SSiY2 in #123; r2SCAN+SOC; E_f: -1.6 eV/atom
O6PbSnTi2 in #107; r2SCAN (remark: doubtful); me*: 1.05 m_e
CuNi3 in #166; HSEsol (remark: doubtful); atomic volume: 11 Å³ per atom
AsB2In2Sb3 in #115; HSE06; elastic stiffness constant C44: 47.08 GPa; Voigt-Reuss-Hill Poisson ratio ν_VRH: 0.257; empirically estimated Vickers hardness: 6.242 GPa; longitudinal wave velocity of the polycrystalline aggregate: 4.611 km s⁻¹; transverse sound velocity vt of the polycrystalline aggregate: 2.637 km s⁻¹; Debye temperature derived from elastic moduli: 301.8 K
In3Ni2 in #164, +1% isotropic strain within the (11-20) plane; r2SCAN; lattice constant a: 4.398 angstrom; c-axis lattice parameter: 5.363 angstrom; ρ: 8.619 g/cm³; mean nearest-neighbour (NN) spacing: 2.640 angstrom; shortest In–neighbor distance in the first coordination shell: 2.633 angstrom; distance from indium to the furthest atom in its first coordination sphere: 3.184 angstrom [experiment: unstrained In3Ni2 (P-3m1): a = 4.39 Å (experimental value quoted from a crystallographic compilation)]
Cs4KClI4 in Immm; HSE06; calculated VBM–CBM gap: 4.9 eV
Ni6Sc4TiV in #12, constrained to the Sc4TiVPd6 lattice; r2SCAN; mean nearest-neighbour (NN) spacing: 2.563 angstrom; mean first-shell distance at the Ni site: 2.944 angstrom
AgBa2BrO2 in #166; PBEsol+U; calculated VBM–CBM gap: 2.8 eV
IrScSn in #216; PET-OMAD-S (machine-learned potential); atomic volume: 21 Å³ per atom
rutile VO2 in P42/mnm, at 5 GPa; LDA (remark: doubtful); atomic volume: 9 Å³ per atom [experiment: VO2 (P42/mnm) at ambient pressure: volume 9.77 Å³/atom (diffraction)]
ordered PbS0.8Te0.2 in #12; HSE06 (remark: doubtful); me*: 0.16 m_e
orthorhombic LaGaO3 in Pnma, +1.5% shear strain between [001] and [010]; r2SCAN+D4; calculated lowest direct bandgap: 4.577 eV [experiment: unstrained LaGaO3 (Pnma): band gap 4.4 eV]
Br4I2K2LiSc in #87; PBEsol; calculated lowest direct bandgap: 2.844 eV
PdTa2 in #69; optB88-vdW; N(E) within ~0.2 eV of EF: 0.762 states/eV per atom; mean Fermi speed: 4.497 10⁵ m/s; energy difference ΔE with respect to the P4/nmm phase: 20.95 meV per atom
Cl4SW in #2; r2SCAN+D3(BJ)-ATM; E_f: -1.0 eV/atom
CoHfP in #189; MACE-MPA-0 (machine-learned potential); elastic stiffness constant C44: 126.2 GPa; Voigt-Reuss-Hill Poisson ratio ν_VRH: 0.313; longitudinal wave velocity of the polycrystalline aggregate: 5.654 km s⁻¹; transverse sound velocity vt of the polycrystalline aggregate: 2.947 km s⁻¹; Debye temperature derived from elastic moduli: 411.4 K
Al3AuZr2 in #166; PBEsol; ρ(300 K): 48 μΩ·cm
Ti2PdAg in Fm-3m, on the lattice of Sc2PdAg; LDA; N(E) within ~0.2 eV of EF: 1.917 states/eV per atom; mean Fermi speed: 1.992 10⁵ m/s; spin polarization near the Fermi level: 9.50 %; maximum local spin moment: 0.200 μ_B
ordered HfS1.25Te0.75 in #6, +1.6% strain along the [100] axis, no transverse cell relaxation; r2SCAN+D3(BJ); mean nearest-neighbour (NN) spacing: 2.625 angstrom; shortest Te–neighbor distance in the first coordination shell: 2.882 angstrom; distance from tellurium to the furthest atom in its first coordination sphere: 2.909 angstrom
Al3CuPtRh in #139; HSEsol; N(E) within ~0.4 eV of EF: 0.300 states/eV per atom; highest Gamma-point phonon wavenumber of the calculated cell: 347.4 cm^-1
Pt2Cu in I4/mmm; r2SCAN; N(E) within ~0.2 eV of EF: 1.168 states/eV per atom; mean Fermi speed: 3.644 10⁵ m/s; orientationally averaged unscreened plasma frequency: 6.778 eV; Drude ħω_p (ab-plane component): 7.309 eV; intraband plasma frequency ωp (E ∥ c): 5.567 eV; directionally averaged resistivity–mean free path product: 5.936 10⁻¹⁶ Ω m²
LiZnSO4F in C2/c; HSE06; mean bond length between the Li site and its 5 nearest neighbours: 2.179 angstrom
ordered In0.5Ga0.5P in #156, -0.75% uniaxial deformation along [1-100]; PBEsol; calculated lowest direct bandgap: 0.596 eV [experiment: unstrained In0.5Ga0.5P (alloy, F-43m): band gap 1.9 eV (298 K, direct, random alloy (disordered Ga/In))]
RbSrCO3F in P-6m2, -1% biaxial strain in the (10-10) plane; r2SCAN; atomic volume: 16 Å³ per atom [experiment: unstrained RbSrCO3F (P-6m2): volume 16.65 Å³/atom (293 K, diffraction)]
IO6PtRb in #149, +0.8% isotropic strain within the (11-20) plane; vdW-DF; calculated VBM–CBM gap: 0.9 eV
Hf2N4NbZr in #123; AM05; N(E) within ~0.2 eV of EF: 0.349 states/eV per atom
BaSSeSn in #25; LMBJ; me*: 0.42 m_e
Zn2Cd2SSeTe2 in Fmm2; Stillinger-Weber (force field); compression modulus: 59 GPa
Ag3PS4 in Pmn21; r2SCAN; lattice constant a: 7.636 angstrom; length of lattice vector b: 6.910 angstrom; c-axis lattice parameter: 6.510 angstrom; ρ: 4.669 g/cm³; mean nearest-neighbour (NN) spacing: 2.235 angstrom; shortest S–neighbor distance in the first coordination shell: 2.047 angstrom [experiment: a = 7.638, b = 6.853, c = 6.498 Å (single crystal, 296 K, single-crystal XRD, on the paper's own axes)]
ScBiAl2O6 in R3; LDA; me*: 0.56 m_e
Cu3Ga3Se8Si in #81; PET-OMAD-S (machine-learned potential); atomic volume: 22 Å³ per atom
zinc-blende AlAs in F-43m, -1.5% uniaxial strain along [110]; GFN1-xTB (tight binding); energy relative to the unstrained structure: 1.208 meV per atom; uniaxial stress (+ tensile, − compressive): -1.220 GPa